Computed values

formula, space group, case, theory, volume [Å³ per atom], experiment
Ir5Cr, "P-62m, #189", -, TM, 13.6, -
AgCu2Ba3O6, "C2/m, #12", -, PBEsol, 15.3, -
Mg3ScGaO6, R3m, -, r²SCAN+D3(BJ)-ATM, 11.4, -
Mn2B, I4/mcm, -, CHGNet 0.3.0 (machine-learned potential), 8.8, volume = 9.29 Å³/atom (diffraction)
rhombohedral antimony, "R-3m, #166", ε_biax = +1.5% in the (10-10) plane, r2SCAN, 32.2, unstrained Sb (R-3m): volume = 30.20 Å³/atom (diffraction)
Sn2Cd2As3Sb, "C2, #5", -, LDA, 28.6, -
WFr2OCl5, "I4mm, #107", pressurized to 2 GPa, HSE06, 28.4, -
NbTaZr2Ge2, "P-4m2, #115", -, PET-MAD-S 1.6 (machine-learned potential), 18.8, -
Cu4TiAgPt4, "Pmmm, #47", -, optB88-vdW, 14.4, -
NaHg2GaTe4, I-42m, -, HSE06, 34.9, -
strontium molybdate, "C2/c, #15", -, r²SCAN+D3(BJ)-ATM, 14.4, "SrMoO4 (I41/a): volume = 14.64 Å³/atom (298 K, diffraction)"
WAlO4, Cmmm, +1% biaxial strain in the (001) plane, LDA, 9.9, unstrained WAlO4 (C2/m): volume = 9.78 Å³/atom (diffraction)
Zr4PtGa, I422, -, PET-OMat-S (machine-learned potential), 20.5, -
AuGaTe2, I-42d, -, HISS, 29.5, -
calcium peroxide, "Pna21, #33", -, r²SCAN+D3(BJ)-ATM, 12.3, -
half-Heusler PtMgSb, "F-43m, #216", -, r²SCAN+SOC, 20.7, -